ordered Sn0.5Ge1.5Pb3 (space group I-4m2)
functional: PET-OMAD-S (machine-learned potential)
remark: without LO-TO splitting
top zone-centre optical mode: 175 cm^-1

CuAsN2 (space group I-42d)
functional: vdW-DF2
remark: without LO-TO splitting
top zone-centre optical mode: 558 cm^-1

Na2CdPb (space group Cmcm)
functional: PET-MAD-S 1.6 (machine-learned potential)
remark: without LO-TO splitting
top zone-centre optical mode: 176 cm^-1

Fe5IrSi2 (space group P-4m2)
functional: SevenNet-l3i5 (machine-learned potential)
remark: without LO-TO splitting
top zone-centre optical mode: 375 cm^-1

TaVCo (space group P4/nbm)
functional: MACE-MPA-0 (machine-learned potential)
remark: without LO-TO splitting
top zone-centre optical mode: 258 cm^-1

SiHBr3 (space group P63), P = 2 GPa
functional: vdW-DF-cx
remark: without LO-TO splitting
top zone-centre optical mode: 2226 cm^-1

AlFeNi2C (space group P4/mmm)
functional: PET-OMat-S (machine-learned potential)
remark: without LO-TO splitting
top zone-centre optical mode: 667 cm^-1

RbZnP (space group P-6m2)
functional: BEEF-vdW
remark: without LO-TO splitting
top zone-centre optical mode: 292 cm^-1

HfWCN (space group P3m1)
functional: MACE-MPA-0 (machine-learned potential)
remark: without LO-TO splitting
top zone-centre optical mode: 511 cm^-1

SrGeS3 (space group Pm-3m)
functional: vdW-DF2
remark: without LO-TO splitting
top zone-centre optical mode: 199 cm^-1

ZnSiN2 (space group R3m)
functional: PET-MAD-S 1.6 (machine-learned potential)
remark: without LO-TO splitting
top zone-centre optical mode: 1014 cm^-1

CsNbO3 (space group R3m)
functional: r2SCAN+D3(BJ)-ATM
remark: without LO-TO splitting
top zone-centre optical mode: 673 cm^-1

La2Ag3Al4Ge (space group P-4m2)
functional: PET-OMat-S (machine-learned potential)
remark: without LO-TO splitting
top zone-centre optical mode: 294 cm^-1

Cr2Co3Sn2 (space group R3m)
functional: PET-OMat-S (machine-learned potential)
remark: without LO-TO splitting
top zone-centre optical mode: 259 cm^-1

NaMg4PAs2 (space group P4/mmm)
functional: HSE
remark: without LO-TO splitting
top zone-centre optical mode: 332 cm^-1

InB3N2P2 (space group Pm)
functional: PET-MAD-S 1.6 (machine-learned potential)
remark: without LO-TO splitting
top zone-centre optical mode: 1168 cm^-1

In2CF2 (space group R-3m)
functional: SevenNet-l3i5+D3(BJ) (machine-learned potential)
remark: without LO-TO splitting
top zone-centre optical mode: 373 cm^-1

ScCo2TaO6 (space group R3)
functional: PET-OMat-S (machine-learned potential)
remark: without LO-TO splitting
top zone-centre optical mode: 745 cm^-1

RbPdF6 (space group R-3m)
functional: SevenNet-l3i5 (machine-learned potential)
remark: without LO-TO splitting
top zone-centre optical mode: 590 cm^-1

PtPd2Ge4 (space group R-3m)
functional: MACE-MPA-0 (machine-learned potential)
remark: without LO-TO splitting
top zone-centre optical mode: 197 cm^-1

NaBi2NbSe6 (space group C2/m)
functional: SevenNet-l3i5 (machine-learned potential)
remark: without LO-TO splitting
top zone-centre optical mode: 310 cm^-1

Pt8Sn (space group I4/mmm)
functional: GFN1-xTB (tight binding)
remark: without LO-TO splitting
top zone-centre optical mode: 159 cm^-1

C3H6N8 (space group P-1)
functional: PET-OMAD-S+D3(BJ) (machine-learned potential)
remark: without LO-TO splitting
top zone-centre optical mode: 3369 cm^-1

CaNb2O6 (space group P4/mmm)
functional: SevenNet-l3i5 (machine-learned potential)
remark: without LO-TO splitting
top zone-centre optical mode: 838 cm^-1
measured: CaNb2O6 (Pbcn): highest zone-centre phonon 904 cm⁻¹ (powder, FT-Raman at room temperature)